Computed values

According to vdW-DF-C09, Br6 In2 Pb1 (R3, rhombohedral) has an enthalpy of formation of -1.30 eV atom⁻¹.

At the MS-PBEl level, Mg1 Se3 Si1 (R-3, rhombohedral) shows an enthalpy of formation of -0.60 eV atom⁻¹.

At the HSE06+D3(BJ) level, Hf2 S2 Se4 Zr1 (P3m1, trigonal) shows an enthalpy of formation of -1.65 eV atom⁻¹.

According to DFT-PBEsol, Ge1 Mg2 Sb4 Si1 (I-4, tetragonal) has a harmonic mean of the directional hole effective masses of 0.123 m0, a G_VRH of 18.40 GPa, a Young's modulus E in the Hill approximation of 48.57 GPa, a second-order elastic constant C11 of 65.61 GPa and a second-order elastic constant C12 of 35.67 GPa.

According to DFT-r2SCAN, Al1 As1 Ga4 N4 (I-4m2, tetragonal) has a D_calc of 5.580 g cm⁻³, an average nearest-neighbour interatomic distance of 2.004 angstrom, a lattice parameter a of 3.333 angstrom, a c-axis length of 23.40 angstrom and a N-site bond length averaged over the 4 nearest neighbours of 1.970 angstrom.

At the DFT-PBEsol level, Li1 Si1 Sr1 (P6_3/mmc, hexagonal) shows an atomic volume of 23.9 A^3/atom.

According to DFT-PBEsol, Hf2 N3 Ru1 (Immm, orthorhombic) has a minimum optical phonon frequency ω_min at the Γ point (imaginary modes negative) of -104.2 cm^-1.

At the TM level, zinc-blende MgSe shows an atomic volume of 25.9 A^3/atom.

According to DFT-r2SCAN, Heusler YAg2In has a lattice parameter a of 6.953 angstrom, a D_calc of 8.290 g cm⁻³ and an average nearest-neighbour interatomic distance of 3.011 angstrom. In experiments on it, a = 6.914 Å (diffraction).

According to DFT-PBEsol, Fe1 Nb5 (Cmmm, orthorhombic) has an atomic volume of 16.2 A^3/atom.

At the DFT-PBEsol level, RbAcTe2 (P63/mmc) shows a minimum optical phonon frequency ω_min at the Γ point (imaginary modes negative) of 23.00 cm^-1, a relative permittivity εr (electronic contribution, averaged over directions) of 5.859, a mean long-wavelength refractive index of 2.421 and a linear birefringence (e-ray index minus o-ray index) of -0.297.

At the BEEF-vdW level, Bi2 La2 Lu1 P1 Sb1 Y1 (Pm, monoclinic) shows an atomic volume of 31.6 A^3/atom.

At the DFT-PBEsol level, Be1 Hg3 S2 Se2 (Fmm2, orthorhombic) (biaxially strained by +1% in the (001) plane) shows a computed lowest direct band-gap energy E_dir of 0.180 eV.

According to SCAN+rVV10, HfSn3S4Se4 (P3m1) has a computed bandgap energy of 0.64 eV.

According to PET-OMAD-S (machine-learned potential), calcite-type MgCO3 (at a pressure of 5 GPa) has an atomic volume of 8.9 A^3/atom. When MgCO3 (R-3c) at ambient pressure is measured, the volume is 9.31 Å³/atom (diffraction).

According to r²SCAN+D4, Bi2 S1 Te2 (C2/m, monoclinic) has an atomic volume of 32.1 A^3/atom. In experiments on Bi2 S1 Te2 (R-3m), the volume is 32.29 Å³/atom (diffraction).

At the DFT-r2SCAN level, Ir1 La1 P1 Si1 (P4/nmm, tetragonal) shows a phonon contribution to the basal-plane electrical resistivity at 300 K of 42.32 μΩ cm, a c-axis ρe-ph at 300 K of 43.57 μΩ cm, an EPC constant λ of 0.444 and an electron mean free path (EMFP) at 300 K of 6.002 nm.

At the DFT (LDA) level, Al4 Cu1 Ir3 (P4/mmm, tetragonal) (remark: doubtful: it includes the strain energy of another functional's geometry) shows an enthalpy of formation of -0.77 eV atom⁻¹.

At the DFT (LDA) level, Sr3Ga2SnPb (Imm2) shows a D(E) averaged from about 0.2 eV below to about 0.2 eV above EF of 0.319 states/eV per atom.

At the DFT-r2SCAN level, Cu1 Pt2 Zr1 (I4/mmm, tetragonal) shows a minimum optical phonon frequency ω_min at the Γ point (imaginary modes negative) of 114.4 cm^-1.

At the DFT-r2SCAN level, In1 Nb1 Ti1 Zn1 (P4mm, tetragonal) (constrained to the HfTiZnIn lattice) shows an average nearest-neighbour interatomic distance of 2.842 angstrom and a Nb-site bond length averaged over the 12 nearest neighbours of 2.976 angstrom.

At the r²SCAN+rVV10+SOC level, In2 Pt1 Rh1 (P4/mmm, tetragonal) shows an enthalpy of formation of -0.49 eV atom⁻¹.

At the DFT-r2SCAN level, Ba1 Be1 Ca1 Sb2 (Cmc2_1, orthorhombic) (biaxially strained by +1.6% in the (100) plane) shows a minimum optical phonon frequency ω_min at the Γ point (imaginary modes negative) of 53.97 cm^-1.

At the PET-OMat-S (machine-learned potential) level, CoIn4 (Pm-3m) shows an atomic volume of 25.1 A^3/atom.